{"compound": "orthorhombic BeCu2SiSe4", "space_group": "Pmn21", "method": "hybrid DFT (HSE06)", "calculated band gap [eV]": 1.86}
{"compound": "PaNb3O10", "space_group": "P6/mmm", "method": "r2SCAN+rVV10", "net magnetic moment [μB per atom]": 0.00}
{"compound": "YZrRu", "space_group": "Pnma", "system": "(001) surface", "method": "DFT-PBEsol", "work function [eV]": 3.11}
{"compound": "Th4CSe3", "space_group": "R-3m", "method": "isotropic Eliashberg theory in PBEsol", "superconducting temperature by isotropic Eliashberg theory [K]": 0.2}
{"compound": "triclinic KP3", "space_group": "P1", "method": "hybrid DFT (HSE06)", "formation energy [eV per atom]": -0.38}
{"compound": "L12 ZrAl3", "space_group": "Pm-3m", "system": "(221) surface", "method": "DFT (r2SCAN)", "surface energy [J/m²]": 1.40}
{"compound": "monoclinic ordered Ge0.5Si0.5As", "space_group": "P2/m", "method": "DFT (r2SCAN)", "formation energy [eV per atom]": -0.07}
{"compound": "Ag5Mn4Ga5CrTe15", "space_group": "Cm", "method": "DFT (r2SCAN)", "shear modulus [GPa]": 13, "Young's modulus [GPa]": 35}
{"compound": "tetragonal Na3PS4", "space_group": "P-421c", "system": "(101) surface", "method": "r2SCAN+rVV10", "ionization potential [eV]": 4.48}
{"compound": "orthorhombic AuCuTl2O2", "space_group": "F222", "method": "r2SCAN+U", "formation energy [eV per atom]": -0.54}
{"compound": "LiAlSiS4", "space_group": "I-4", "method": "DFT (r2SCAN)", "shear modulus [GPa]": 20, "Young's modulus [GPa]": 51}
{"compound": "rhombohedral Sc7As5Te2(01-12) slab", "space_group": "R-3m", "method": "DFT-PBEsol", "surface energy [J/m²]": 0.97}
{"compound": "Sr4GeSiB4O14", "space_group": "P1", "method": "DFT (r2SCAN)", "density [g/cm³]": 4.19, "energy above competing phases [meV/atom]": 24, "cohesive energy [eV/atom]": 6.23}
{"compound": "orthorhombic Ag3PTe4", "space_group": "Pmn21", "method": "hybrid DFT (HSE06)", "formation energy [eV per atom]": -0.07}
{"compound": "trigonal ScTbSe2(10-11) slab", "space_group": "P-3m1", "method": "DFT (r2SCAN)", "surface energy [J/m²]": 0.92}
{"compound": "rhombohedral NiGeO3", "space_group": "R-3", "method": "r2SCAN+U", "volume [Å³ per atom]": 9.6}
{"compound": "tetragonal Al5Cu3Y2", "space_group": "P4mm", "method": "DFT (r2SCAN)", "density [g/cm³]": 4.76, "energy above competing phases [meV/atom]": 33, "cohesive energy [eV/atom]": 4.26, "states at Fermi level [per eV per atom]": 0.35}
{"compound": "Sc4SbS2", "space_group": "Cmcm", "system": "(023) surface", "method": "DFT (r2SCAN)", "surface energy [J/m²]": 1.03}
{"compound": "Al2O3", "space_group": "Cmc21", "method": "DD-RSH-CAM", "calculated excess of the least direct gap over the band gap by DD-RSH-CAM [eV]": 0.00}
{"compound": "hexagonal TlHg4Pd3Na", "space_group": "P6/mmm", "method": "DFT (r2SCAN)", "calculated band gap [eV]": 0.00}
{"compound": "zinc-blende GaAs", "experimental value": "volume = 22.59 Å³/atom (diffraction)", "method": "HSEsol", "volume [Å³ per atom]": 22.3}
{"compound": "orthorhombic FeCs2O4", "space_group": "Pnma", "method": "DFT (r2SCAN)", "bulk modulus [GPa]": 26}
{"compound": "hexagonal MgGeO3", "space_group": "P63/mmc", "system": "spin polarisation off", "experimental value": "MgGeO3 (phase not stated): formation enthalpy = -1208.3 kJ/mol (298 K)", "method": "r2SCAN+U", "formation energy [eV per atom]": -2.26}
{"compound": "TlScSe2", "space_group": "R-3m", "system": "temperature: 300, bands: hse06, carriers: electrons, doping: 19", "method": "phonons at Γ and the response to a field (r2SCAN+rVV10)", "static permittivity, as AMSET was given it": 25.7, "polar phonon's effective energy [meV]": 22}